Simulation summary

Crystal & Space group & System & Method & Calculated lowest direct bandgap [eV] & measured \\
\hline
thortveitite-type Mg2As2O7 & - & - & LAK & 4.302 & - \\
Sb3InSe2Te4 & - & isolated sheet, -0.75% uniaxial strain in its plane, at right angles to a shortest lattice vector & HSE06@PBE & 1.325 & - \\
hexagonal Ga2AlN3 & No. 186 & +3.38% shear strain between [0001] and [11-20] & PBE0@PBE & 4.446 & Ga2AlN3 (alloy, P63mc): band gap = 4.09 eV (film, photoluminescence peak) \\
ZrSn2S6 & P-3m1 & - & HSE06 hybrid DFT & 2.323 & - \\
cubic SrTiO3 & Pm-3m & - & PBEsol0 & 4.292 & smallest direct gap = 3.74 eV (photoelectrolysis quantum efficiency) \\
tetragonal SnTi3O8 & No. 81 & - & r²SCANh & 5.053 & - \\
orthorhombic Ba3HfZr2O9 & No. 65 & +3% biaxial strain in the (001) plane & HSE06@PBE & 5.133 & - \\
YPb2TaO6 & P4/mmm & at 12 GPa & DFT (PBE) & 1.451 & - \\
Al5PAs3Sb & Imm2 & +1.2% biaxial strain in the (001) plane & DFT (PBEsol) & 1.067 & - \\
tetragonal InGa5Al2N8 & No. 119 & - & DFT (PBE) & 1.796 & - \\
trigonal ScGaN2 & No. 156 & - & GW (G0W0 from PBE) & 3.206 & - \\
monoclinic Ge4S2SeTe & No. 6 & -1% biaxial strain in the (001) plane & rev-vdW-DF2 & 0.659 & - \\
CdZn5O6 & Cm & - & HSE06@PBE & 2.039 & - \\
zinc-blende AlN & - & - & GW (G0W0 from PBE) & 5.600 & AlN (F-43m): smallest direct gap = 5.93 eV (film, spectroscopic ellipsometry) \\
ilmenite CdSnO3 & No. 148 & -1.5% biaxial strain in the (0001) plane & DFT (PBEsol) & 1.233 & unstrained CdSnO3 (ilmenite, R-3): band gap = 3.07 eV \\
monoclinic Al2SiO5 & No. 15 & - & PBE0@PBE & 8.672 & Al2SiO5 (Pnma): band gap = 9.1 eV (single crystal, XPS valence edge plus core-level electron energy loss onset) \\
AgNbO3 & Fd-3m & - & HSE06 hybrid DFT & 3.130 & AgNbO3 (Pbcm): band gap = 2.8 eV (polycrystal, UV-vis absorption) \\
rhombohedral InGaAl2O6 & No. 146 & +1.6% biaxial strain in the (0001) plane & mBJ & 4.528 & - \\
orthorhombic SnHfO4 & No. 65 & - & PBE0 & 4.621 & - \\
monoclinic SnSiO4 & No. 14 & at 2.5 GPa & revTPSS & 2.399 & - \\
cotunnite HfO2 & - & -1% biaxial strain in the (010) plane & DFT (PBEsol) & 3.522 & unstrained HfO2 (phase not stated): smallest direct gap = 5.9 eV \\
monoclinic YSc3Al2N6 & No. 8 & -1% uniaxial strain along [001] & DFT (PBE) & 0.680 & - \\
monoclinic ScInN2 & No. 12 & - & HSE06 hybrid DFT & 2.605 & - \\
trigonal Ca2BiCl & No. 156 & on the lattice of Ca2SbCl & HSE06@PBE & 1.405 & - \\